{"compound": "WNb3O8", "space_group": "Pmmm", "method": "PET-OMat-S (machine-learned potential)", "incompressibility [GPa]": 229}
{"compound": "AlAs2B", "space_group": "P-4m2", "method": "PBE", "incompressibility [GPa]": 89}
{"compound": "S", "space_group": "P3221", "lab value": "S (orthorhombic, Fddd): bulk modulus 7.7 GPa", "method": "PBEsol", "incompressibility [GPa]": 12}
{"compound": "bcc Ta", "lab value": "bulk modulus 200 GPa", "method": "SCAN", "incompressibility [GPa]": 212}
{"compound": "CdPb3Se3Te", "space_group": "Cm", "method": "MACE-MPA-0 (machine-learned potential)", "remark": "doubtful", "incompressibility [GPa]": 26}
{"compound": "fcc Cu", "lab value": "bulk modulus 137 GPa (300 K)", "method": "PBE", "remark": "doubtful", "incompressibility [GPa]": 146}
{"compound": "GaIn2Te3", "space_group": "P-3m1", "method": "PET-OMAD-S (machine-learned potential)", "incompressibility [GPa]": 47}
{"compound": "Cd3SSe2", "space_group": "I-4m2", "method": "r2SCAN", "incompressibility [GPa]": 55}
{"compound": "Ge2Si2Sn", "space_group": "R3m", "method": "PET-OMAD-S (machine-learned potential)", "incompressibility [GPa]": 65}
{"compound": "HgY", "space_group": "Pm-3m", "method": "r2SCAN", "incompressibility [GPa]": 74}
{"compound": "Ni2CuAl3", "space_group": "Pm", "method": "EAM (force field)", "remark": "doubtful: it relaxed to a cell whose proportions differ from the given one's by over 8%", "incompressibility [GPa]": 81}
{"compound": "MgO", "space_group": "F-43m", "system": "lattice fixed to that of ZnO", "lab value": "unstrained MgO (periclase, Fm-3m): bulk modulus 163 GPa (adiabatic)", "method": "r2SCAN", "incompressibility [GPa]": 128}
{"compound": "wurtzite AlP", "space_group": "P63mc", "lab value": "AlP (F-43m): bulk modulus 95 GPa", "method": "revPBE+D3(BJ)", "incompressibility [GPa]": 92}
{"compound": "Ta5W3", "space_group": "Im-3m", "method": "EAM (force field)", "incompressibility [GPa]": 229}
{"compound": "Mg3SeTe2", "space_group": "P-3m1", "method": "PBEsol", "incompressibility [GPa]": 54}
{"compound": "r-BN", "lab value": "bulk modulus 33.4 GPa (rhombohedral, energy-dispersive XRD)", "method": "rev-vdW-DF2", "incompressibility [GPa]": 140}
{"compound": "GeHfMg2O6", "space_group": "R3", "method": "MACE-MPA-0 (machine-learned potential)", "incompressibility [GPa]": 150}
{"compound": "CCd2", "space_group": "Fm-3m", "method": "LDA", "incompressibility [GPa]": 112}
{"compound": "AlNTi2", "space_group": "P63/mmc", "lab value": "bulk modulus 169 GPa (MAX phase)", "method": "PBE", "incompressibility [GPa]": 156}
{"compound": "GaInSb2", "space_group": "P3m1", "method": "MACE-MPA-0 (machine-learned potential)", "incompressibility [GPa]": 44}
{"compound": "CaPb2Sb2", "space_group": "P-3m1", "method": "PBEsol", "incompressibility [GPa]": 38}
{"compound": "YFeBC", "space_group": "P4mm", "method": "MACE-MPA-0 (machine-learned potential)", "incompressibility [GPa]": 149}
{"compound": "IrCu", "space_group": "P-6m2", "method": "PBEsol", "incompressibility [GPa]": 267}
{"compound": "CdZnSe2", "space_group": "P3m1", "method": "PET-OMAD-S (machine-learned potential)", "incompressibility [GPa]": 55}
{"compound": "AlGaIn3N2P3", "space_group": "Cm", "method": "SevenNet-l3i5 (machine-learned potential)", "incompressibility [GPa]": 84}
{"compound": "NbO6ScSr2", "space_group": "Amm2", "method": "MACE-MPA-0 (machine-learned potential)", "incompressibility [GPa]": 123}
{"compound": "In4MgO8Zn", "space_group": "F-43m", "method": "SevenNet-l3i5 (machine-learned potential)", "incompressibility [GPa]": 137}
{"compound": "CsSnClI2", "space_group": "P4/mmm", "method": "MACE-MPA-0 (machine-learned potential)", "incompressibility [GPa]": 18}
{"compound": "Co7Si6Ti4", "space_group": "Im-3m", "method": "MACE-MPA-0 (machine-learned potential)", "incompressibility [GPa]": 180}
{"compound": "Al2PAs", "space_group": "P3m1", "method": "PET-OMAD-S+D3(BJ) (machine-learned potential)", "incompressibility [GPa]": 83}
{"compound": "Pb3SnS2Se2", "space_group": "Pmmm", "method": "PBE", "incompressibility [GPa]": 50}
{"compound": "Ni3Pd", "space_group": "P-6m2", "method": "PET-OMat-S (machine-learned potential)", "incompressibility [GPa]": 189}